DFT results

formula  space group  case  theory  remark  result  expt.
WV4  I4/m  -  MACE-MPA-0 (machine-learned potential)  -  bulk modulus B_0 212 GPa  -
WSn2S5Se  P3m1  -  LDA  -  density of states within about 0.2 eV of the Fermi energy 0.182 states/eV per atom  -
YNi3Al2  Cmmm  -  PBEsol  -  formation energy from the elements -0.59 eV/atom  -
SnSeTe  -  2D sheet  rev-vdW-DF2  doubtful: two programs disagree under rev-vdW-DF2  density of states within about 0.2 eV of the Fermi energy 0.348 states/eV per atom  -
Sr4Ir4Ga2SnGe  I4mm  -  PET-OMAD-S (machine-learned potential)  -  lowest zone-center optical phonon frequency (negative if imaginary) 52.26 cm^-1  -
C16H30Si2  P-1  at 1 GPa  sX-LDA  -  theoretical bandgap 4.33 eV  -
CdZnTe2  Pna21  -2.4% strain applied along the [001] axis  PET-OMat-S (machine-learned potential)  -  total energy per atom referenced to zero strain 3.678 meV/atom; applied uniaxial stress (σ > 0 for tension) -1.504 GPa  -
Zn4Si3GeO12  P-1  at 10 GPa  rigid-ion Morse (force field)  -  volume 8.4 Å^3/atom  -
Rb2TeSeS4  P1  -1.2% strain applied along the [001] axis  HSE06  -  lattice constant a 6.367 Å; b lattice parameter 6.269 Å; unit-cell edge length c 7.269 Å; mass per unit volume 3.228 g/cm3; average nearest-neighbour interatomic distance 2.465 Å; smallest first-neighbour distance of tellurium 2.641 Å  -
InAl2GaSb3As  Pm  (001)-plane biaxial strain: +2%, cell clamped out of plane  HSE06  -  theoretical bandgap 0.16 eV  -
Ca2Rh  I4/mcm  -  HISS  -  theoretical bandgap 0.00 eV  -
Ta3Ru3Pd2  Pmmm  (100)-plane biaxial strain: -2.25%, cell clamped out of plane  TPSS  -  density of states within about 0.2 eV of the Fermi energy 0.706 states/eV per atom  -
In5Ga3P4As4  R3m  -  r²SCAN  -  theoretical minimum direct band gap 0.319 eV  -
HfNiGa  P-62m  -  MVS  -  density of states within about 0.2 eV of the Fermi energy 0.266 states/eV per atom  -
SrPb3Po4  Pm-3m  -  PET-MAD-S 1.6 (machine-learned potential)  -  volume 37.8 Å^3/atom  -
Cu2HgSnS3Se  Cm  -  vdW-DF2  -  formation energy from the elements -0.34 eV/atom  -
Gd3S2F4  I4/mmm  +3% strain applied along the [001] axis  r²SCAN  -  theoretical bandgap 0.00 eV  -
carbon dioxide phase III  -  at 6 GPa  LDA  -  volume 9.8 Å^3/atom  CO2 (Pa-3) at ambient pressure: volume = 14.82 Å³/atom (150 K, diffraction)
Ga7P4As3  R3m  -  GFN1-xTB (tight binding)  -  elastic constant C44 30.92 GPa; Poisson's ratio from the Hill-averaged bulk and shear moduli 0.267; theoretical Vickers hardness (H_v, empirical model) 5.275 GPa; longitudinal sound velocity v_l (polycrystalline) 5.058 km/s; polycrystalline transverse sound velocity 2.850 km/s; Debye temperature derived from elastic moduli 331.6 K  -
BaSrTi2Sn4O12  I4mm  +2% equibiaxial strain in (001)  GW (G0W0@HSE06)  -  theoretical bandgap 3.24 eV  -
TiB (titanium monoboride)  Pnma  +2.4% equibiaxial strain in (010)  rVV10  -  density of states within about 0.2 eV of the Fermi energy 0.547 states/eV per atom; total energy per atom referenced to zero strain 18.12 meV/atom; average in-plane stress (σ_xx + σ_yy)/2 (tensile > 0) 10.76 GPa  -
Hf2Ti2C3O  R-3m  at 15 GPa  PBEsol  -  elastic constant C33 489.9 GPa; elastic constant C44 202.3 GPa; Poisson's ratio from the Hill-averaged bulk and shear moduli 0.239; longitudinal sound velocity v_l (polycrystalline) 7.409 km/s; polycrystalline transverse sound velocity 4.338 km/s; Debye temperature derived from elastic moduli 655.2 K  -
ZrScZn4  P63mc  -  HSE06  -  density of states within about 0.4 eV of the Fermi energy 0.728 states/eV per atom  -
dimorphite (tetraarsenic trisulfide)  Pnma  +1% equibiaxial strain in (001)  SevenNet-0+D3(BJ) (machine-learned potential)  doubtful: it relaxed to a cell whose proportions differ from the given one's by over 8%  total energy per atom referenced to zero strain 0.241 meV/atom; average in-plane stress (σ_xx + σ_yy)/2 (tensile > 0) 0.153 GPa  -
Sr2ZnF6  I4/mmm  -  SevenNet-l3i5 (machine-learned potential)  -  volume 14.5 Å^3/atom  -
Hf3Al  Pm-3n  -  PET-MAD-S 1.6 (machine-learned potential)  -  volume 20.6 Å^3/atom  -
FeNi5Pt  Imm2  -  PBEsol+DMFT  -  maximum long-time d-shell magnetic moment in the paramagnetic phase 2.456 μB; largest unscreened (instantaneous) d-shell local moment 2.729 μB  -
C9H9ClN2O2  P-1  -  r²SCAN+D3(BJ)-ATM  -  theoretical bandgap 2.67 eV  -
Zr4WGe3  I4/mcm  -  PET-OMat-S (machine-learned potential)  -  formation energy from the elements -0.67 eV/atom  -
C6H10N22O4  P-1  at 1.5 GPa  PET-OMAD-S+D3(BJ) (machine-learned potential)  -  volume 8.8 Å^3/atom  C6H10N22O4 (P-1) at ambient pressure: volume = 10.11 Å³/atom (173 K, diffraction)
Zr2AgAuCd4  Amm2  -  HSE06  -  theoretical bandgap 0.00 eV  -
URh2Ga2  Fmmm  -  PBEsol  -  density of states within about 0.4 eV of the Fermi energy 1.518 states/eV per atom; largest atomic spin magnetic moment 2.017 μB  -